When monoclinic ZnGa2S2Se2 in C2, No. 5 is calculated with SevenNet-l3i5 (machine-learned potential), the lowest optical-branch frequency at the BZ center (negative for an imaginary mode) is 79.04 cm-1.

We ran GGA-PBE on rhombohedral CoBi2GeO6 in R3, No. 146 (under biaxial strain of -1.5% in the (0001) plane) and found that its net magnetic moment μ is 0.30 μB/atom.

When Mo3WS8 in Pmm2 (-1.6% biaxial strain in the (010) plane) is calculated with PBE+D3(BJ), the m_h* (harmonic average over directions) is 0.782 m_0, the energy relative to the unstrained structure is 8.595 meV atom⁻¹ and the average in-plane stress (tensile positive) is -4.892 GPa.

When monoclinic Sb4O4SeTe in C2/m, No. 12 is calculated with WC (remark: doubtful: it includes the strain energy of another functional's geometry), the ΔH_f is -0.85 eV/atom.

When cubic silicon dioxide in Fd-3m, No. 227 (uniaxial [111] strain of +2.4%) is calculated with PET-OMAD-S+D3(BJ) (machine-learned potential) (remark: without LO-TO splitting), the highest-frequency Γ mode without LO–TO splitting is 1177 cm-1. In experiments on unstrained SiO2 (P42/mnm), the highest zone-centre phonon is 966.2 cm⁻¹ (Raman).

When orthorhombic ScBN2 in Pmm2, No. 25 is calculated with vdW-DF2, the electron effective mass m* is 0.53 m_0.

We ran PET-MAD-S 1.6 (machine-learned potential) on TaGe2 in P6222 (-3% biaxial strain in the (10-10) plane) and found that its energy relative to the unstrained structure is 34.66 meV atom⁻¹ and its average in-plane stress (tensile positive) is -12.41 GPa.

When trigonal zinc silicon nitride in P3m1, No. 156 (at p = 9 GPa) is calculated with GGA-PBEsol, the calculated smallest valence-to-conduction band gap at the same k-point is 0.833 eV.

We ran PBE+D3(BJ) on trigonal HfSnS4 in P-3m1, No. 164 (under biaxial strain of -0.8% in the (0001) plane) and found that its energy relative to the unstrained structure is 1.522 meV atom⁻¹ and its average in-plane stress (tensile positive) is -1.331 GPa.

We ran PBE+D4 on monoclinic CdHg2Te3 in C2, No. 5 and found that its m_h* (harmonic average over directions) is 0.540 m_0.

When orthorhombic Cd3SeTe2 in Imm2, No. 44 is calculated with Stillinger-Weber (force field), the Hill-averaged shear modulus G_H is 22.88 GPa, the Hill Young's modulus E_H is 58.86 GPa, the ν_H is 0.286, the longitudinal wave velocity of the polycrystalline aggregate is 3.614 km/s, the aggregate shear-wave velocity V_S is 1.977 km/s and the Θ_D (elastic) is 207.3 K.

When tetragonal CdHgS2 in P-4m2, No. 115 (uniaxial [110] strain of +1%) is calculated with GGA-PBEsol, the lowest optical-branch frequency at the BZ center (negative for an imaginary mode) is 34.28 cm-1.

When ZnCo3C in Pm-3m is calculated with GGA-PBEsol, the net magnetic moment μ is 0.20 μB/atom.

We ran GGA-PBEsol on trigonal HfZrO2 in P321, No. 150 and found that its near-Fermi-level density of states (DOS, window half-width ≈ 0.4 eV) is 0.075 states/eV per atom.

We ran r2SCAN meta-GGA on monoclinic NbSiCSn in Cm, No. 8 and found that its calculated VBM–CBM gap is 0.00 eV.

When an atomically thin sheet of indium monoselenide (uniaxially strained in-plane by -1.6%, normal to a shortest lattice vector) is calculated with r2SCAN meta-GGA, the ionisation energy is 6.26 eV.